Calculated properties

Ba3Hf2SnO9 in P-3m1 by DFT-PBE → theoretical minimum direct band gap 4.548 eV
BN (boron nitride) in P-6m2 by HSE03 → theoretical minimum direct band gap 5.570 eV [expt.: BN (hexagonal (h-BN), P63/mmc): smallest direct gap 6.45 eV (film, doped, 300 K, photocurrent excitation spectroscopy)]